Computed values

## rhombohedral Bi1 O6 Ru2 Ti1 (space group No. 146)
PBEsol results
magnetic moment per atom: 0.10 μB/atom

## trigonal Co1 Mn1 Se1 Te1(11-20) (space group No. 156), 8.0 Å film
LDA results
remark: doubtful
magnetic moment per atom: 0.94 μB/atom

## L10 NiPt(110) (space group No. 123), 15.4 Å film
PBE results
magnetic moment per atom: 0.55 μB/atom

## monoclinic Al1 As1 Mn2(100) (space group No. 4), 4.7 Å film
PBE results
magnetic moment per atom: 1.49 μB/atom

## B2 Cr1, (11-20)-oriented film, about 7 Å thick, with Mo for the outermost Cr
LDA results
magnetic moment per atom: 0.00 μB/atom

## L12 Ni3Pd
WC results
magnetic moment per atom: 0.62 μB/atom
measured: Ni0.75Pd0.25 (alloy, Fm-3m): saturation moment per atom 0.59 μB

## Mn2AlSb (space group P21)
revPBE results
magnetic moment per atom: 1.10 μB/atom

## monoclinic Ca3 Mn1 O4(010) (space group No. 12), 5.0 Å film
PBEsol results
magnetic moment per atom: 0.55 μB/atom

## rhombohedral Bi2 Mn1 Te4 (space group No. 166), two-dimensional crystal, 1 layer
rSCAN results
magnetic moment per atom: 0.71 μB/atom

## cubic Ga1 Mn3 N1 (space group No. 221)
PBEsol results
magnetic moment per atom: 0.55 μB/atom

## trigonal Cl2 Co1 (space group No. 164), two-dimensional crystal, 1 layer
LDA (VWN)+U results
magnetic moment per atom: 1.00 μB/atom

## hexagonal FeGe(10-10), 14.3 Å film
LDA results
magnetic moment per atom: 0.76 μB/atom

## TaMn2Al (space group Fm-3m), (110) surface, 4.2 Å film
PBEsol results
magnetic moment per atom: 0.79 μB/atom

## V2Cl3Br3, sheet
r2SCAN+rVV10 results
magnetic moment per atom: 0.50 μB/atom

## CsCl-type CoSi(110), 5.8 Å film
PBEsol results
magnetic moment per atom: 0.02 μB/atom

## cubic In4 Mn3 Ni8 Re1 (space group No. 221)
PBE results
magnetic moment per atom: 0.78 μB/atom

## orthorhombic Br2 Ga1 Ni1 S2 (space group No. 25)
rVV10 results
remark: doubtful
magnetic moment per atom: 0.03 μB/atom

## NiAs-type CrTe (space group P63/mmc), (10-10) surface, 3.6 Å film
PBE results
magnetic moment per atom: 2.00 μB/atom

## orthorhombic Co1 Cu2 O3(100) (space group No. 59), 5.7 Å film
LDA+U results
remark: not the ground state
magnetic moment per atom: 0.50 μB/atom

## Co1 Mn1 Ni1 Pt1, (110)-oriented film, about 8 Å thick (on the ordered crystal's own axes), with Cu for the outermost Mn
r2SCAN results
magnetic moment per atom: 1.25 μB/atom

## MnAlGe, (100) film, about 10 Å thick, with Cr for the outermost Mn
PBE+rVV10L results
magnetic moment per atom: 0.75 μB/atom

## hexagonal Bi1 Mn1(11-20) (space group No. 194), 6.3 Å film
MS2 results
magnetic moment per atom: 1.86 μB/atom

## monoclinic Ag1 Co2 Cu1(010) (space group No. 8), 5.2 Å film
PBEsol results
magnetic moment per atom: 0.88 μB/atom

## trirutile CoTa2O6(001), 18.0 Å film
PBEsol results
magnetic moment per atom: 0.33 μB/atom

## VAlO3 (space group R-3), (0001) surface, 9.1 Å film
PBE results
magnetic moment per atom: 0.40 μB/atom

## EuPd2Si2 (space group I4/mmm)
PBEsol results
magnetic moment per atom: 1.36 μB/atom

## MnZn3 (space group P63/mmc), (0001) surface, 8.7 Å film
AM05 results
magnetic moment per atom: 0.91 μB/atom

## L12 Fe3Pt
WC results
magnetic moment per atom: 1.99 μB/atom
measured: saturation moment per atom 2.2 μB (Cu3Au (L1_2) type, ordered, extrapolated to 0 K, magnetization)

## rhombohedral Cd1 Cu1 Hf2 O6 (space group No. 146)
PBE results
remark: doubtful: a missing or small moment may come from starting with too little spin, or none
magnetic moment per atom: 0.00 μB/atom

## tetragonal O4 Ti1 V1(100) (space group No. 119), 3.8 Å film
PBEsol results
magnetic moment per atom: 0.14 μB/atom

## corundum V2O3 (space group R-3c)
PBEsol results
magnetic moment per atom: 0.44 μB/atom

## rhombohedral Co1 Pd1(10-10) (space group No. 166), 3.8 Å film
PBEsol results
magnetic moment per atom: 1.14 μB/atom